Computed values

We ran DFT-PBEsol on Zn2MgO3 (I4/mmm, No. 139) (-0.75% uniaxial strain along [001]) and found that its calculated direct gap E_g,dir is 2.748 eV. In the lab, Zn2MgO3 (alloy, P63mc) shows a band gap of 3.99 eV (film, optical transmission).
We ran DFT (LDA) on Al3InSb4 (R3m, No. 160) and found that its calculated direct gap E_g,dir is 0.830 eV.